DFT results

| formula | symmetry | system | theory | remark | result | lab value |
|---|---|---|---|---|---|---|
| Sc3Ni | Immm | - | r2SCAN | - | cell volume per atom 20.0 Å³/atom | - |
| Ga3Al5As4Bi4 | R3m | - | PET-OMAD-S (machine-learned potential) | without LO-TO splitting | ω_max(Γ) 342 cm⁻¹ | - |
| ReB2-type RuB2 | P63/mmc | +2% uniaxial strain along [0001] | LDA | - | cell volume per atom 8.7 Å³/atom | unstrained RuB2 (Pmmn): volume = 8.97 Å³/atom (diffraction) |
| Al2Ga2N3P | P3m1, no. 156 | - | HSE06 | - | enthalpy of formation -0.76 eV atom⁻¹ | - |
| ordered In0.5Al0.5Sb | P-4m2, no. 115 | -0.8% biaxial strain in the (001) plane | PET-MAD-S 1.6+D3(BJ) (machine-learned potential) | without LO-TO splitting | ω_max(Γ) 327 cm⁻¹ | - |
| ordered MgSe0.5Te0.5 | P3m1, no. 156 | -0.5% biaxial strain in the (0001) plane | QSGW | - | calculated energy band gap 3.71 eV | - |
| 3R-MoTe2 | - | +3% biaxial strain in the (0001) plane | LDA | - | strain energy 19.88 meV per atom; average in-plane stress (tensile positive) 4.286 GPa | - |
| ordered Sc0.5In0.5N | Pmn21, no. 31 | - | PET-MAD-S 1.6 (machine-learned potential) | - | enthalpy of formation -0.99 eV atom⁻¹ | - |
| Rb4ZnSb2 | R-3m | - | PBEsol | - | VRH shear modulus G 5.18 GPa; Young's modulus (Voigt–Reuss–Hill average) 13.64 GPa; elastic stiffness c11 21.39 GPa; elastic stiffness c12 7.67 GPa; elastic stiffness c13 5.70 GPa | - |
| ordered BaHf0.5Zr0.5O3 | Fm-3m, no. 225 | at 5 GPa | PBEsol | without LO-TO splitting | ω_max(Γ) 839 cm⁻¹ | - |
| Zn2CuAg | I4/mmm, no. 139 | - | PBEsol | - | elastic stiffness c13 120.0 GPa; elastic stiffness c33 134.4 GPa; elastic stiffness c44 64.48 GPa; directionally averaged bare plasma frequency 9.524 eV; ħω_p,ab 9.392 eV; ħω_p,c 9.782 eV | - |
| CdSr2TeO6 | Fm-3m, no. 225 | on the lattice of Ba2CdTeO6 | r²SCAN0 | - | calculated minimum direct band gap 3.992 eV | unstrained CdSr2TeO6 (P21/c): band gap = 3.8 eV (powder, diffuse reflectance) |